Ni2Cu2N in P4/mmm was studied in DFT (r2SCAN) (remark: doubtful), where its D(E) averaged from about 0.4 eV below to about 0.4 eV above E<sub>F</sub> equals 0.474 states/eV per atom and its spin polarization around the Fermi energy equals -48.05 %.
Within revTPSS, ordered Al<sub>0.5</sub>Ga<sub>0.5</sub>N(10-10) in No. 166 (slab thickness = 5.1 Å) (remark: doubtful: it includes the strain energy of another functional's geometry) is found to have a surface formation energy of 2.4 J/m^2.
The (11-20) surface of PtSeTe in P3m1 (9.8 Å film) was studied in DFT (LDA) (remark: doubtful: it includes the strain energy of another functional's geometry), where its surface formation energy equals 1.1 J/m^2.
ordered AlW<sub>0.5</sub>Mo<sub>1.5</sub> in No. 10 was studied in DFT-PBEsol, where its mass density equals 9.593 g/cm3, its nearest-neighbor distance averaged over all atoms equals 2.679 Å, its cell length a equals 2.705 Å, its unit-cell edge length b equals 4.343 Å, its unit-cell edge length c equals 7.750 Å and its conventional unit cell angle β equals 91.94 degrees.
Within DFT-PBE, Pb substituting for In (site 2 of 2) in In2GaAl2N5 in R3m (1 in 6) (remark: doubtful) is found to have a cell spin magnetic moment of 0.000 μB and a largest local magnetic moment (spin contribution) of 0.000 μB.
Within DFT-PBE, α-Ti(0001) in No. 194 (slab thickness = 4.6 Å) is found to have a work function Φ of 4.2 eV. Experiment gives it a work function of 4.45 eV (hcp, (0001) face).
The (010) surface of PtPdSi2 in Pmc21 (6.0 Å film) was studied in DFT (r2SCAN) (remark: doubtful: it includes the strain energy of another functional's geometry), where its surface formation energy equals 2.0 J/m^2.
Within vdW-DF-cx, a neutral missing Ge atom (V<sub>Ge</sub>) (site 2 of 4) in ordered Si<sub>0.5</sub>Ge<sub>0.5</sub> in No. 1 (32-atom simulation cell, Ge-rich chemical potentials) (remark: doubtful: it includes the strain energy of another functional's geometry) is found to have a ΔE<sub>f</sub> of 2.8 eV.
Within DFT (r2SCAN), Li4SeSO8 in P-1 is found to have a mean interatomic distance between selenium and its 4 nearest neighbouring atoms of 1.641 Å.
LaCuSi in P63/mmc was studied in DFT-PBEsol, where its D(E) averaged from about 0.4 eV below to about 0.4 eV above E<sub>F</sub> equals 0.619 states/eV per atom.
A (010) film of Ga2AlNP2 (about 7 Å thick (on the ordered crystal's own axes)) was studied in DFT-PBE, where its IP equals 5.5 eV.
Within PET-MAD-S 1.6 (machine-learned potential), Pt in Fm-3m is found to have a bulk modulus of 215 GPa. Experiment gives it a bulk modulus of 273 GPa (300 K, Vinet fit, IXS).
Within HSE06@PBE, a 2D slab of Ge<sub>2</sub>Sb<sub>2</sub>S<sub>5</sub> in No. 164 (layer number N = 1) is found to have a calculated direct band gap of 1.010 eV.
Li on the Ni site (Li<sub>Ni</sub>) in NiO in No. 166 (sublattice concentration 1/14) was studied in hybrid DFT (HSE06), where its calculated largest gap near E<sub>F</sub> equals 4.036 eV, its calculated electronic gap between occupied and empty levels equals 0.000 eV, its cell spin magnetic moment equals 1 μB and its largest local magnetic moment (spin contribution) equals 1.647 μB. In the lab, undoped NiO (R-3m) shows a band gap of 4.0 eV (powder, O K-edge x-ray emission and absorption).
NiRh<sub>3</sub>Cu<sub>2</sub>Al<sub>2</sub> in No. 42 was studied in DFT-PBEsol, where its mean interatomic distance between rhodium and its 12 nearest neighbouring atoms equals 2.627 Å.
BiSb<sub>3</sub>Te<sub>6</sub> in No. 6 was studied in r2SCAN+D4 (remark: doubtful: it includes the strain energy of another functional's geometry), where its formation energy from the elements equals -0.2 eV atom⁻¹.
Zr on the Al site (Zr<sub>Al</sub>) (6-fold site) in InAlO<sub>3</sub> in No. 1 (sublattice concentration 1/6) was studied in MACE-MPA-0 (machine-learned potential), where its substitutional energy equals -1.1 eV.
ScGaAl<sub>2</sub>O<sub>6</sub> in No. 8 was studied in MACE-MPA-0 (machine-learned potential), where its cell volume per atom equals 11 Å3/atom.
Within DFT-PBEsol, a neutral missing N atom (V<sub>N</sub>) (next to 2 Si) in ordered Sn<sub>1.5</sub>Si<sub>1.5</sub>N<sub>4</sub> in No. 174 (pure-element reservoirs, 28-atom supercell) (remark: doubtful: the cell's symmetry or starting geometry may have kept it from a lower structure) is found to have a ΔE<sub>f</sub> of 3.0 eV.
Within SevenNet-l3i5+D3(BJ) (machine-learned potential), Ca<sub>2</sub>Ti<sub>2</sub>MnO<sub>8</sub>(110) in No. 12 (slab thickness = 5.2 Å) is found to have a surface formation energy of 1.1 J/m^2.
Bi on the Se site (Bi<sub>Se</sub>) (site 2 of 4) in AgFeGa<sub>4</sub>Se<sub>8</sub> in No. 1 (sublattice concentration 1/16) was studied in DFT-PBE, where its substitutional energy equals 1.1 eV.
Pb<sub>3</sub>C<sub>2</sub>Ge(11-20) in No. 156 (slab thickness = 4.0 Å) was studied in DFT (LDA), where its calculated direct band gap equals 0.575 eV.
Within EAM (force field), the (010) surface of CuAl4 in Immm (7.7 Å film) is found to have a surface formation energy of 1.1 J/m^2.
Within DFT-PBEsol, RhGe(100) in No. 62 (slab thickness = 5.7 Å) (remark: doubtful) is found to have a D(E) averaged from about 0.2 eV below to about 0.2 eV above E<sub>F</sub> of 0.637 states/eV per atom.